When ordered Sn$_{0.1}$Si$_{0.4}$Ge$_{0.5}$ in I-4m2, No. 119 (biaxially strained by -1.2% in the (001) plane) is calculated with DFT-PBE, the lowest zone-center optical phonon frequency (negative if imaginary) is 50.85 1/cm. When MnFePt6 in P4/mmm is calculated with DFT-PBEsol, the a-axis lattice constant is 3.864 angstrom, the length of lattice vector c is 7.735 angstrom, the mass per unit volume is 18.42 g cm⁻³, the mean NN distance is 2.722 angstrom, the smallest first-neighbour distance of platinum is 2.719 angstrom and the maximum first-shell Pt–neighbour separation r$_{max}$ is 2.749 angstrom. When Fe$_{3}$Co$_{2}$Ni$_{7}$ in Amm2, No. 38 (uniaxial [001] strain of +2%) is calculated with DFT (LDA), the magnetic moment per atom is 1.28 μB/atom. When marcasite-type RuSb$_{2}$ is calculated with DFT-PBE, the a-axis lattice constant is 6.023 angstrom, the b-axis length is 6.749 angstrom, the length of lattice vector c is 3.226 angstrom, the mass per unit volume is 8.728 g cm⁻³ and the mean NN distance is 2.652 angstrom. Experiment gives it a = 5.951, b = 6.674, c = 3.179 Å (diffraction, on the paper's own axes) and a density of 9.063 g/cm³ (loellingite, 298 K). We ran DFT-PBE on LiAgCl2 in R-3m (-2% uniaxial strain along [0001]) and found that its atomic volume is 19.7 Å³ per atom. When HgGeMgO$_{3}$ in Pmm2, No. 25 (at a pressure of 12 GPa) is calculated with AM05, the atomic volume is 11.5 Å³ per atom. When a 2D sheet of ordered Hf$_{0.75}$Zr$_{0.25}$Se$_{2}$ (+0.75% in-plane biaxial strain) is calculated with DFT-PBE, the elastic strain energy is 1.084 meV per atom and the avg. in-plane σ$_{2D}$ (tension > 0) is 0.595 N/m. When HfSSe in P3m1, No. 156 (biaxially strained by -1.5% in the (0001) plane) is calculated with DFT (LDA), the lowest zone-center optical phonon frequency (negative if imaginary) is 106.3 1/cm. When Na$_{3}$As in P6$_{3}$/mmc, No. 194 is calculated with GW (G₀W₀@PBE), the theoretical band gap is 0.66 eV. When FePO$_{4}$-II (biaxially strained by -1% in the (001) plane) is calculated with DFT-PBEsol, the maximum site-projected spin moment is 3.867 μ_B. Experimentally, FePO4 (Pnma) has an ordered moment of 4.15 μB (for Fe, at 2 K, by neutron diffraction, on a powder). We ran LDA+SOC on Ga$_{5}$AlAs$_{6}$ in P3m1, No. 156 (biaxially strained by +2.4% in the (0001) plane) (remark: doubtful: the gap is so narrow that the bands may be crossed or inverted) and found that its theoretical E$_{g}$^dir is 0.036 eV. When SnSi$_{5}$Ge$_{6}$ in Pm, No. 6 (uniaxial [100] strain of -1.6%) is calculated with DFT-PBE, the atomic volume is 22.9 Å³ per atom.